First-principles data

When cesium lanthanum telluride (CsLaTe2) [R3m] is calculated with MACE-MPA-0+D3(BJ) (machine-learned potential) (remark: without LO-TO splitting), the highest zone-center phonon is 133 cm⁻¹.

We ran r²SCAN on HfN [P63/mmc] (remark: without LO-TO splitting) and found that its highest zone-center phonon is 655 cm⁻¹.

We ran PET-OMAD-S (machine-learned potential) on magnesium hafnium nitride (MgHf3N4) [Pm-3m] (remark: without LO-TO splitting) and found that its highest zone-center phonon is 538 cm⁻¹.

When silver indium diselenide [R-3m] (+0.75% uniaxial strain along [1-100]) is calculated with GGA-PBEsol (remark: without LO-TO splitting), the highest zone-center phonon is 163 cm⁻¹. As measured, unstrained AgInSe2 (I-42d) has a highest zone-centre phonon of 219 cm⁻¹ (single crystal, polarised far-infrared reflectivity at room temperature).

We ran r²SCAN on Ge2N2O [Cmc21] (remark: without LO-TO splitting) and found that its highest zone-center phonon is 913 cm⁻¹.

When intermetallic Sc2ZnAl [P4/mmm] (+3% biaxial strain in the (110) plane, other dimensions held) is calculated with r²SCAN (remark: without LO-TO splitting), the highest zone-center phonon is 259 cm⁻¹.

When intermetallic LaAg5 [F-43m] is calculated with r²SCAN (remark: without LO-TO splitting), the highest zone-center phonon is 225 cm⁻¹.

When pyrochlore Lu2Ti2O7 [Fd-3m] (+1% biaxial strain in the (001) plane, other dimensions held) is calculated with GGA-PBEsol (remark: without LO-TO splitting), the highest zone-center phonon is 771 cm⁻¹.